Computed values

SCAN gives ClINi (R3m, #160) a net magnetization of 0.7 μ_B/atom. PBEsol gives the (10-10) surface of TiMoN2 (titanium molybdenum nitride) (P-3m1, #164) (thickness t = 9.8 Å) an avg. NN distance r_NN of 2.076 angstrom, a distance between the top and bottom atomic planes of the slab of 8.601 angstrom and a shortest interatomic distance of 1.970 angstrom. LDA gives a sheet of Nb2S2TeSe (remark: doubtful) an electronic density of states near the Fermi level (within about 0.4 eV) of 0.703 states/eV per atom. GFN1-xTB (tight binding) predicts that neutral V_Si (site 1 of 4) in C3GeSi2 (Cm, #8) (36 atoms per supercell) has an electronic density of states near the Fermi level (within about 0.4 eV) of 0.306 states/eV per atom. PET-OMAD-S (machine-learned potential) gives Pb4SeSnTe4(11-20) (R3m, #160) (thickness t = 4.6 Å) a surface formation energy of 0.2 J m⁻². PBEsol0 gives the (010) surface of Ag3In2BiO6 (C2/m) (10.2 Å film) an E_vac − E_CBM of 2.8 eV. r²SCAN gives C40 Ge2Ta(0001) (thickness t = 9.1 Å) (remark: doubtful: it includes the strain energy of another functional's geometry) a surface formation energy of 1.9 J m⁻². PBE+D3(BJ) predicts that VPtSSe3 (Pm) has a largest single-site spin moment (m_max) of 1.083 μB. SevenNet-0+D3(BJ) (machine-learned potential) gives GaInSb2 (gallium indium antimonide) (P3m1, #156) an incompressibility of 42 GPa. PBEsol predicts that Te_Sb in Al4AsP2Sb (R3m, #160) (1-in-4 replacement) (remark: doubtful: it includes the strain energy of another functional's geometry) has a substitution energy of 0.0 eV. rSCAN gives the (0001) surface of hcp Fe (P63/mmc) (9.6 Å film) (remark: doubtful) an electronic density of states near the Fermi level (within about 0.2 eV) of 1.613 states/eV per atom. PBEsol gives As2Ga2In3P3 (R3m, #160) an incompressibility of 66 GPa. PBE0 gives ClIK2 (P4/mmm, #123) a theoretical energy band gap of 6.1 eV. LDA gives BiSbSeTe2 (Pm) (remark: doubtful: it includes the strain energy of another functional's geometry) a ΔE_f of -0.2 eV/atom. PBE predicts that intermetallic CoAgAl2(110) (P4/mmm, #123) (thickness t = 6.1 Å) has a theoretical energy band gap of 0.0 eV. LAK gives In_Mg (12-fold site) in intermetallic Mg17La2 (P63/mmc, #194) (1-in-34 replacement) an electronic density of states near the Fermi level (within about 0.4 eV) of 0.375 states/eV per atom. r2SCAN+D3(BJ) gives a 2D slab of SSeSn (P2/m, #10) (layer count 2) an ionization potential of 6.4 eV. PBE gives LaZn3PbSi (lanthanum zinc lead silicide) (P63/mmc, #194) (remark: doubtful: it includes the strain energy of another functional's geometry) an energy of mixing ΔE_mix (reference states: LaZn3Si2 and LaZn3Pb2, both in space group P6/mmm) of 70.83 meV/atom. PBE gives L10 NiPt a V/N of 13 Å^3/atom. PBE predicts that neutral V_Ti (site 1 of 3) in intermetallic Ti3MoAl8 (Imm2, #44) (relative to the pure elements, supercell of 24 atoms) (remark: doubtful: it includes the strain energy of another functional's geometry) has a defect formation enthalpy ΔH_f of 1.8 eV. r²SCAN gives In2Ga3AlN6 (indium gallium aluminum nitride) (Cm, #8) a theoretical energy band gap of 1.0 eV. PBEsol gives Zn_Cu (site 1 of 2) in famatinite-type AsCu3Se4 (1-in-12 replacement) a substitution energy of -0.6 eV. RPBE predicts that intermetallic MoPtNi (Imm2, #44) has an electronic density of states near the Fermi level (within about 0.4 eV) of 0.680 states/eV per atom. PBE predicts that Zr3WCo2Si3 (Amm2) has a V/N of 16 Å^3/atom. PBEsol predicts that intermetallic ZrCd2 (I4/mmm, #139) has an a of 3.118 angstrom, a length of lattice vector c of 12.63 angstrom, a D_calc of 8.549 g/cm³, an avg. NN distance r_NN of 3.028 angstrom and a shortest interatomic distance of 3.007 angstrom. PBEsol+D3(BJ) gives BC8 Ge an electronic density of states near the Fermi level (within about 0.2 eV) of 0.182 states/eV per atom. PBEsol gives CN3Ti4(010) (C2/m, #12) (thickness t = 7.5 Å) a surface formation energy of 3.2 J m⁻². r²SCAN predicts that a neutral Cs vacancy in CsTlClI (P4mm) (32-atom cell, from the pure elements) (remark: doubtful: it includes the strain energy of another functional's geometry) has a defect formation enthalpy ΔH_f of 4.0 eV. PBEsol predicts that Na2CO3 (C2/m) has a ΔE_f of -1.8 eV/atom. Experimentally, it has a formation enthalpy of -1130.7 kJ/mol (298.15 K). PBEsol predicts that a neutral N vacancy (site 2 of 2) in β-Si3N4 (P63/m) (28-atom cell) (remark: doubtful) has a total spin moment m_s of the cell of 0.470 μB and a largest single-site spin moment (m_max) of 0.064 μB. PBEsol gives K_La in CaCu5-type LaNi5 (x_K = 25%) an a of 4.930 angstrom, a length of lattice vector c of 3.899 angstrom, an avg. dopant–NN distance (18 neighbors) of 3.057 angstrom and a ΔV_atom/V_atom of 0.131 %. HSE03 predicts that SrRuO3 (strontium ruthenium oxide) (Imma, #74) has a largest single-site spin moment (m_max) of 1.147 μB. In experiments on SrRuO3 (Pnma), the ordered moment is 1.4 μB (for Ru, at a low temperature, by neutron diffraction, on a powder).